First-principles data

Compound; Space group; System; measured; Functional; Remark; Result
orthorhombic Fe2CoCu; Pmmm; (110) surface, 6.2 Å slab; -; DFT (PBEsol); -; net magnetic moment μ 1.8 Bohr magnetons per atom
monoclinic ordered Ba0.5Ca0.5Si2; P2/m; rubidium dopant on a barium site, on 1 of 4 sublattice sites; -; DFT (PBE); -; near-Fermi-level density of states (DOS, window half-width ≈ 0.4 eV) 0.218 states/eV per atom
orthorhombic GeSc2SeTe3; Imm2; (010) surface, 5.8 Å slab; -; r2SCAN meta-GGA; -; "avg. NN distance r_NN 2.704 Å; slab thickness d between the centres of the outermost atoms 3.735 Å; shortest interatomic distance 2.544 Å"
Hf2TiCN2; I4/mmm; (001) surface, 13.7 Å film; -; r2SCAN+SOC; -; specific surface energy 1.2 J m-2
trigonal Al2NP; P3m1; (11-20) surface, 7.0 Å slab; -; HSE06 hybrid DFT; -; VBM depth below vacuum 5.8 eV
h-BN-type MgO; -; (10-10) surface, 12.1 Å slab; MgO (Fm-3m): ionisation energy = 6.7 eV (MIES); DFT (PBEsol); -; VBM depth below vacuum 5.3 eV
Cu2Sb-type MnAlGe; P4/nmm; -; ordered moment = 1.4 μB (powder, for Mn, neutron diffraction); rSCAN; -; "near-Fermi-level density of states (DOS, window half-width ≈ 0.4 eV) 0.349 states/eV per atom; near-E_F spin polarization 23.54 %; maximum site-projected spin moment 2.279 μ_B"
TaSi3C4; P3m1; (11-20) surface, 6.3 Å film; -; DFT (PBEsol); -; VBM depth below vacuum 4.7 eV
trigonal CoNi2Fe3; P3m1; platinum dopant on a nickel site (next to 2 Co, 9 Fe and 3 Ni), 8.33% Pt doping; -; DFT (PBEsol); -; "lattice parameter a 3.959 Å; c-axis lattice parameter 4.875 Å; avg. dopant–NN distance (14 neighbors) 2.628 Å; relative change in mean atomic volume 1.567 %"
Si2GeSn; P3m1; (11-20) surface, 4.1 Å film, hydrogen-capped; -; DFT (PBE); -; calculated E_g (direct) 3.049 eV
PTaC2; R3m; (11-20) surface, 9.1 Å film; -; PET-OMAD-S (machine-learned potential); doubtful: the cells may differ in a second way, such as a distortion that only some of them made, so their differences needn't come from the stated change; specific surface energy 1.8 J m-2
cubic C; Fd-3m; (110) surface, H-terminated 8.8 Å slab; -; vdW-DF-cx; -; VBM depth below vacuum 3.2 eV
bct In; -; (101) surface, 13.5 Å slab; In (I4/mmm): mean surface energy = 0.674 J/m² (high temperature, near melting point); DFT (PBE); -; specific surface energy 0.3 J m-2
Ta2NbSnTe4Se4; -; isolated sheet; -; DFT (PBE); -; near-Fermi-level density of states (DOS, window half-width ≈ 0.4 eV) 0.520 states/eV per atom
hexagonal Hf3As2S3; P-62m; -; -; DFT (PBE); -; "lattice parameter a 7.173 Å; c-axis lattice parameter 3.695 Å"
trigonal Mg3SbBi; P3m1; neutral native bismuth interstitial, -0.8% biaxial (0001) strain, 45-atom supercell, elemental reference states; -; r2SCAN meta-GGA; doubtful: it includes the strain energy of another functional's geometry; ΔE_f 2.7 eV